Computed values

rev-vdW-DF2 run on cubic YCd3 in Fm-3m finished: elastic constant C44 = 35.57 GPa, Poisson's ratio (Hill average) = 0.333, longitudinal speed of sound in a polycrystal = 3.399 km/s, transverse speed of sound in a polycrystal = 1.701 km/s, elastic Debye temperature = 200.1 K
SevenNet-0 (machine-learned potential) run on tetragonal RuPdAl2 in P4/mmm finished: elastic constant C44 = 58.99 GPa, Poisson's ratio (Hill average) = 0.370, longitudinal speed of sound in a polycrystal = 5.553 km/s, transverse speed of sound in a polycrystal = 2.524 km/s, elastic Debye temperature = 351.7 K
Stillinger-Weber (force field) run on Hg2SSe in P3m1 finished: elastic constant C44 = 19.19 GPa, Poisson's ratio (Hill average) = 0.340, longitudinal speed of sound in a polycrystal = 3.313 km/s, transverse speed of sound in a polycrystal = 1.631 km/s, elastic Debye temperature = 182.8 K
PET-OMat-S (machine-learned potential) run on rutile-type ZrO2 finished: elastic constant C44 = 91.20 GPa, Poisson's ratio (Hill average) = 0.308 [experiment: ZrO2 (phase not stated): Poisson's ratio 0.31 (298 K)]
revPBE run on tetragonal Mg4SnGe in P4/mmm finished: elastic constant C44 = 32.55 GPa, Poisson's ratio (Hill average) = 0.214, longitudinal speed of sound in a polycrystal = 5.081 km/s, transverse speed of sound in a polycrystal = 3.064 km/s, elastic Debye temperature = 346.6 K
DFT-PBEsol run on tetragonal TaAs in I4_1md finished: elastic constant C44 = 88.75 GPa
MACE-MPA-0 (machine-learned potential) run on CdHg2Se3 in P3m1 finished: elastic constant C44 = 11.16 GPa, Poisson's ratio (Hill average) = 0.351, longitudinal speed of sound in a polycrystal = 2.890 km/s, transverse speed of sound in a polycrystal = 1.385 km/s, elastic Debye temperature = 147.8 K
rigid-ion Morse (force field) run on rhombohedral CuAlTi2O6 in R3 finished: elastic constant C44 = 54.54 GPa
MACE-MPA-0 (machine-learned potential) run on SnSiGe2 in P-4m2 finished: elastic constant C44 = 27.72 GPa, Poisson's ratio (Hill average) = 0.320, Vickers hardness (empirical estimate) = 3.498 GPa, longitudinal speed of sound in a polycrystal = 4.251 km/s, transverse speed of sound in a polycrystal = 2.185 km/s, elastic Debye temperature = 249.2 K
MACE-MPA-0 (machine-learned potential) run on HfZr3O8 in R-3m finished: elastic constant C44 = 158.9 GPa, Poisson's ratio (Hill average) = 0.335, longitudinal speed of sound in a polycrystal = 7.023 km/s, transverse speed of sound in a polycrystal = 3.497 km/s, elastic Debye temperature = 520.6 K
PET-OMat-S (machine-learned potential) run on trigonal CrTiNbN3 in P3m1 finished: elastic constant C44 = 153.9 GPa
DFT-PBEsol run on B1 SnC finished: elastic constant C44 = 119.3 GPa
SevenNet-l3i5 (machine-learned potential) run on tetragonal CoCuIn2 in P4/mmm (remark: not the ground state; doubtful: it relaxed to a cell whose proportions differ from the given one's by over 8%) finished: elastic constant C44 = 25.64 GPa
GFN1-xTB (tight binding) run on trigonal InGaAlAs3 in P3m1 finished: elastic constant C44 = 12.70 GPa, Poisson's ratio (Hill average) = 0.367, Vickers hardness (empirical estimate) = 2.671 GPa, longitudinal speed of sound in a polycrystal = 4.072 km/s, transverse speed of sound in a polycrystal = 1.869 km/s, elastic Debye temperature = 217.9 K
SevenNet-l3i5 (machine-learned potential) run on tetragonal In2SbAlN4 in I-4 (remark: doubtful: the cell is unstable against strain in DFT) finished: elastic constant C44 = 21.16 GPa
MACE-MPA-0 (machine-learned potential) run on BaCaRu2O6 in P4/mmm finished: elastic constant C44 = 50.47 GPa, Poisson's ratio (Hill average) = 0.367, longitudinal speed of sound in a polycrystal = 6.136 km/s, transverse speed of sound in a polycrystal = 2.810 km/s, elastic Debye temperature = 403.4 K
MACE-MPA-0 (machine-learned potential) run on Sn2PbSi in R3m finished: elastic constant C44 = 8.04 GPa, Poisson's ratio (Hill average) = 0.369, longitudinal speed of sound in a polycrystal = 3.003 km/s, transverse speed of sound in a polycrystal = 1.369 km/s, elastic Debye temperature = 143.6 K
PET-OMAD-S (machine-learned potential) run on trigonal TaNbC in P3m1 finished: elastic constant C44 = 67.51 GPa, Poisson's ratio (Hill average) = 0.310, longitudinal speed of sound in a polycrystal = 5.351 km/s, transverse speed of sound in a polycrystal = 2.808 km/s, elastic Debye temperature = 390.7 K
SevenNet-0+D3(BJ) (machine-learned potential) run on trigonal Ga4TeSe3 in P3m1 finished: elastic constant C44 = 8.58 GPa, Poisson's ratio (Hill average) = 0.285
DFT-PBE run on LaSe in Fm-3m, on the lattice of LaS finished: elastic constant C44 = 12.82 GPa, Poisson's ratio (Hill average) = 0.345
optB88-vdW run on wurtzite InAs in P63mc (remark: doubtful) finished: elastic constant C44 = 18.69 GPa, Poisson's ratio (Hill average) = 0.301, Vickers hardness (empirical estimate) = 3.343 GPa, longitudinal speed of sound in a polycrystal = 3.844 km/s, transverse speed of sound in a polycrystal = 2.053 km/s, elastic Debye temperature = 219.8 K [experiment: InAs (F-43m): Poisson's ratio 0.282 (isotropic average of measured elastic constants), Knoop hardness 3.82 GPa, longitudinal speed of sound 4.35 km/s, transverse speed of sound 2.35 km/s; InAs (sphalerite, F-43m): Debye temperature 249 K]
MACE-MPA-0 (machine-learned potential) run on Cs6AuCuO2 in P-6m2 finished: elastic constant C44 = 4.98 GPa, Poisson's ratio (Hill average) = 0.267, longitudinal speed of sound in a polycrystal = 2.123 km/s, transverse speed of sound in a polycrystal = 1.197 km/s, elastic Debye temperature = 116.5 K
DFT-PBEsol run on CuAu-ordered AgInSe2 finished: elastic constant C44 = 20.14 GPa, Poisson's ratio (Hill average) = 0.379, longitudinal speed of sound in a polycrystal = 3.566 km/s, transverse speed of sound in a polycrystal = 1.572 km/s, elastic Debye temperature = 175.5 K [experiment: AgInSe2 (I-42d): transverse speed of sound 1.51 km/s (by ultrasonic resonance interference, on a polycrystal); AgInSe2 (chalcopyrite, I-42d): Debye temperature 138 K (single crystal); AgInSe2 (tetragonal chalcopyrite, I-42d): longitudinal speed of sound 3.296 km/s (ceramic, ultrasonic resonance interference)]
PET-OMat-S (machine-learned potential) run on trigonal BaSrIn4P4 in P-3m1 finished: elastic constant C44 = 33.45 GPa